## Sn2GeSi in R3m
GGA-PBEsol results
formation enthalpy: 0.1 eV per atom

## SiGe5 in P2_1
GGA-PBEsol results
electron effective mass: 0.11 m_e

## L10 PdHg
MACE-MPA-0 (machine-learned potential) results
average volume per atom: 18 Å^3/atom
observed: volume 16.95 Å³/atom (diffraction)

## RuCo in R-3m
GGA-PBEsol results
remark: not the ground state
mass per unit volume: 11.16 g cm⁻³
mean distance to the closest neighbouring atom: 2.545 Å
cell parameter a: 2.581 Å
c lattice constant: 12.38 Å
shortest distance between ruthenium and a neighbouring atom: 2.545 Å

## ZrSe2, sheet, +1.5% uniaxial strain in its plane, at right angles to a shortest lattice vector
GGA-PBEsol results
electron affinity: 5.2 eV

## β-gallium nitride
GGA-PBEsol results
computed E_gap: 1.9 eV
observed: band gap 3.27 eV (zincblende, direct)

## La2Sb in I4/mmm, (001) plane strained biaxially by -0.8%
r²SCAN results
density of states N(E) averaged over approximately EF ± 0.2 eV: 1.182 states/eV per atom

## Mg3Zn2S5 in Immm, [010] axis strained uniaxially by -1%
GGA-PBEsol results
largest Mg–ligand distance in the first coordination shell: 2.603 Å
mean transverse normal strain: 0.247 %

## LiAgN2O4 in Cm
GGA-PBE results
formation enthalpy: -0.5 eV per atom

## LiPtInGa in F-43m
TPSS results
average volume per atom: 16 Å^3/atom

## lithium thioindate in P3m1
GGA-PBEsol results
θD from elastic constants: 240.1 K

## InBSb2 in P3m1
PET-OMAD-S (machine-learned potential) results
remark: without LO-TO splitting
ω_max(Γ): 501 1/cm